First-principles data

[PET-OMAD-S (machine-learned potential)] In₅As₃Sb₂ in No. 119, (100) surface plane, 8.9 Å thick: specific surface energy = 0.5 J/m²
[PBEsol] InGaS₂, two-dimensional crystal (remark: doubtful): ionization potential (IP) = 6.5 eV
[LDA] Zr₃GeSi₂N₈ in No. 6 (remark: doubtful: it includes the strain energy of another functional's geometry): E_form = -1.2 eV per atom
[PBE+D2] MgFe₂O₃, (001) slab, ca. 13 Å thick, outermost iron exchanged for manganese: electronic density of states near the Fermi level (within about 0.2 eV) = 0.762 states/eV per atom, near-E_F spin polarization = -31.43 %, max. atomic spin moment m_s = 3.800 μB
[PBE] B1 yttrium bismuthide, (001) surface plane, 9.4 Å thick: calculated band-gap energy = 0.0 eV [measured: bulk YBi (Fm-3m): band gap 0 eV (metallic, no gap)]
[PBE] W₂Mo in No. 12: atomic volume = 16 Å³ per atom
[r2SCAN] AlIn₂Ga₃P₆ in No. 8: harmonic mean of the directional hole effective masses = 0.249 m_e, mixing energy relative to InGaP₂ and AlGaP₂ in the Cm structure = 1.342 meV atom⁻¹
[PBEsol] hexagonal-diamond Ge in P63/mmc, (0001) surface, 13.2 Å film, hydrogen-capped: ionization potential (IP) = 4.2 eV
[r2SCAN] hafnium nickel tin half-Heusler, (110) surface plane, 8.6 Å thick: average nearest-neighbor distance = 2.539 Å, separation of the film's two opposite outermost atomic planes = 6.815 Å, minimum distance between any two atoms = 2.457 Å
[PBE] InAl3As4 in Cm, (010) surface, 4.1 Å film: electron affinity (EA) = 3.6 eV
[PET-OMat-S (machine-learned potential)] MgZnSnO₄ in No. 74, Al atom occupying a Sn lattice site (AlSn), sublattice concentration 1/4: substitution energy E_sub = -1.9 eV
[HSE06@PBE] Ge₅Si in No. 156, (112̄0) surface plane, H-capped slab of thickness 8.1 Å: ionization potential (IP) = 4.9 eV